Computed values

Crystal & Symmetry & System & measured & Theory & Volume [Å³/atom] \\
\hline
magnesium carbide (MgC$_{6}$) & P6/mmm, #191 & - & - & DFT-PBE & 17.6 \\
Rh2S3 & R-3c & at 3 GPa & Rh2S3 (Pbcn) at ambient pressure: volume = 15.54 Å³/atom (diffraction) & MACE-MPA-0 (machine-learned potential) & 16.5 \\
hafnium tantalum carbide (HfTaC$_{2}$) & R$\bar{3}$m, #166 & - & - & optB88-vdW & 11.7 \\
monoclinic ZrO2 & P21/c & +1.6% biaxial strain in the (010) plane & unstrained ZrO2 (P21/c): volume = 11.88 Å³/atom (diffraction) & MACE-MPA-0 (machine-learned potential) & 12.5 \\
Bi$_{4}$AsO$_{4}$Br & C2/m, #12 & under biaxial strain of -2% in the (001) plane & - & DFT-PBE & 19.6 \\
manganese tungstate & P2/c, monoclinic & - & volume = 11.53 Å³/atom (diffraction) & SevenNet-0 (machine-learned potential) & 12.2 \\
Pt$_{4}$SiGe$_{3}$ & Pm, #6 & under biaxial strain of -1% in the (100) plane & - & DFT-PBEsol & 15.7 \\
niobium molybdenum oxide (NbMoO$_{4}$) & C2/m, #12 & under biaxial strain of -1.2% in the (010) plane & - & DFT-PBEsol & 10.9 \\
In$_{3}$N$_{2}$Sb & P3m1, #156 & - & - & PET-OMat-S (machine-learned potential) & 21.0 \\
Hf3Si3N8 & C2 & at 10 GPa & - & MACE-MPA-0+D3(BJ) (machine-learned potential) & 10.9 \\
Ti$_{4}$CN$_{3}$ & Pmmm, #47 & under biaxial strain of +1.5% in the (001) plane & - & GFN1-xTB (tight binding) & 9.5 \\
magnesium zinc oxide (MgZnO$_{2}$) & Cmmm, #65 & relaxed from Cmmm structure 1 & - & SevenNet-0 (machine-learned potential) & 12.9 \\
sodium lutetium titanium oxide (NaLuTi$_{2}$O$_{6}$) & Amm2, #38 & pressure: 5 GPa & - & CHGNet 0.3.0 (machine-learned potential) & 11.5 \\
Ta-Co-Al compound Ta$_{2}$CoAl & Pmmm, #47 & - & - & PET-OMat-S (machine-learned potential) & 15.4 \\
InGa$_{4}$P$_{2}$Sb$_{3}$ & R3m, #160 & under biaxial strain of +1.5% in the (0001) plane & - & DFT-PBEsol & 26.8 \\
WMoSe$_{3}$Te & P3m1, #156 & - & - & rev-vdW-DF2 & 21.7 \\